Calculated properties

tetragonal Cd1 Cs4 Te3 (P4_2/mnm); HSE; calculated electronic band gap: 2.35 eV
trigonal Ag1 Ho2 In3 (P3m1); r²SCAN (remark: 4f levels left out); calculated electronic band gap: 0.00 eV
monoclinic Al3 B1 S6 (P2_1/c); HSE; calculated electronic band gap: 3.80 eV
Be2SiON2 (I-4m2); HSE; calculated electronic band gap: 5.44 eV
LiCaVO4 (I-4); r²SCAN; calculated electronic band gap: 3.69 eV
tetragonal As5 Br1 Sr8 (I-4); HSE; calculated electronic band gap: 1.89 eV
rhombohedral Na1 Sb1 Se2 (R-3m); r2SCAN+rVV10; calculated electronic band gap: 0.91 eV [experimental value: Na1 Sb1 Se2 (Fm-3m): band gap = 1.3 eV (298 K, approximate)]
triclinic La1 Mo3 O6 (P-1); HSE; calculated electronic band gap: 1.62 eV
tetragonal Al1 Te2 Tl1 (I4/mcm); HSE; calculated electronic band gap: 1.09 eV
monoclinic Bi2 O5 (C2/c); HSE; calculated electronic band gap: 0.37 eV
SiC (P42/mnm); HSE; calculated electronic band gap: 2.95 eV [experimental value: SiC (phase not stated): band gap = 3.26 eV]
rhombohedral P; r2SCAN+rVV10; calculated electronic band gap: 0.00 eV [experimental value: P (black phosphorus (orthorhombic), Cmce): band gap = 0.33 eV (4.4 K, scanning tunneling spectroscopy)]
monoclinic C18 La5 Sr4 (C2/c); r²SCAN; calculated electronic band gap: 0.00 eV
Ti3SnO8 (C2/m); B3LYP; calculated electronic band gap: 4.54 eV
orthorhombic Al1 In1 N2 (Pna2_1); HSE; calculated electronic band gap: 2.81 eV [experimental value: Al0.5In0.5N (alloy, wurtzite, P63mc): optical gap = 2.56 eV (film, sputtered on sapphire, degenerate n-type 10^20-10^21 cm-3, Burstein-Moss shifted)]
cubic Cd3 Te4 Zn1 (P-43m); HSE; calculated electronic band gap: 1.71 eV
cubic Na3 Nb1 O4 (I-43m); r²SCAN; calculated electronic band gap: 4.65 eV
cubic Li1 Mg1 Pt1 (F-43m); r²SCAN; calculated electronic band gap: 0.00 eV
CdGa2SnP4 (P-42m); HSE; calculated electronic band gap: 1.23 eV
cubic Ta1 Zn2 (Fd-3m); r²SCAN; calculated electronic band gap: 0.00 eV
rhombohedral Ba6 Cu3 Sb1 Sn3 Te16 (R3c); HSE; calculated electronic band gap: 0.86 eV
La6O8(O2) (P-31m); r²SCAN; calculated electronic band gap: 3.67 eV
hexagonal Ba1 La4 O13 Si3 (P-6); HSE; calculated electronic band gap: 6.26 eV
monoclinic Ca1 O11 V4 (C2/m); HSE; calculated electronic band gap: 3.71 eV